Computed values

| compound | space group | case | experimental value | functional | remark | calculated energy band gap [eV] |
|---|---|---|---|---|---|---|
| ordered Rb₀.₅Li₀.₅Br | No. 71 | +1.5% uniaxial strain along [100], other dimensions held | - | HSE06 | - | 5.37 |
| alpha-Al₄SiC₄ | - | - | band gap 2.4 eV (hexagonal, single crystal, UV-Vis-NIR transmittance) | HSE06 | - | 1.97 |
| TiAgNaRb₂Se₄ | No. 21 | - | - | HSE06 | - | 2.36 |
| V3Pd2 | I4/mmm | on the lattice of V3Au2 | - | HSE06 | - | 0.00 |
| NbTiMo₄ intermetallic | No. 156 | - | - | HISS | - | 0.00 |
| BaZrO3 | I4/mcm | - | BaZrO3 (cubic perovskite, Pm-3m): band gap 5.33 eV | DSH | - | 6.01 |
| SZO | No. 148 | - | - | DD-RSH-CAM | - | 7.82 |
| ordered Ba₀.₅Sr₀.₂₅Ca₀.₂₅O₂ | No. 71 | - | - | LDA | - | 2.42 |
| Cs₂NaInH₆ (cesium sodium indium hydride) | No. 225 | at 3 GPa | - | r²SCAN+D3(BJ)-ATM | - | 1.97 |
| LuCoIrGe2 | I-4m2 | - | - | HSE06 | - | 0.00 |
| HgSbP | P3m1 | - | - | HSE06 | - | 0.00 |
| SrMgScPt₂ intermetallic | No. 119 | on the lattice of SrMgTiPt2 | - | LDA+SOC | - | 0.00 |
| ScBiO₄ (scandium bismuth oxide) | No. 15 | - | - | HSE06 | - | 2.54 |
| CsKPtH₂ (cesium potassium platinum hydride) | No. 160 | on the lattice of CsRbPtH2 | - | RS-DDH | - | 4.15 |
| ordered In₀.₂₅Al₀.₇₅P | No. 156 | - | - | DSH | - | 2.36 |
| Tl₂SnSe₂O₈ | No. 166 | - | - | DD-RSH-CAM+SOC | - | 5.29 |
| Mg2Ta2O7 | C2/m | - | - | HSEsol | - | 5.59 |
| Al₂InBP₄ | No. 160 | at 4 GPa | - | HSE06 | - | 0.90 |
| AgHg₂InSe₄ (silver mercury indium selenide) | No. 121 | - | - | LDA | - | 0.00 |
| K2NaIBr2 | Immm | - | - | vdW-DF | - | 3.84 |
| MgHg₂Zn₃Te₆ (magnesium mercury zinc telluride) | No. 156 | -3.6% uniaxial strain along [0001] | - | DD-RSH-CAM | - | 1.48 |
| ordered In₀.₇₅Ga₀.₂₅P₀.₇₅As₀.₂₅ | No. 8 | -1.2% biaxial strain in the (001) plane | - | evGW@r²SCAN | - | 1.26 |
| Ba4P2ClBr | P2/m | - | - | r2SCAN | - | 1.46 |
| ZnPb₃S₂Se₂ | No. 160 | - | - | PBEsol | doubtful: the gap is so narrow that the bands may be crossed or inverted | 0.08 |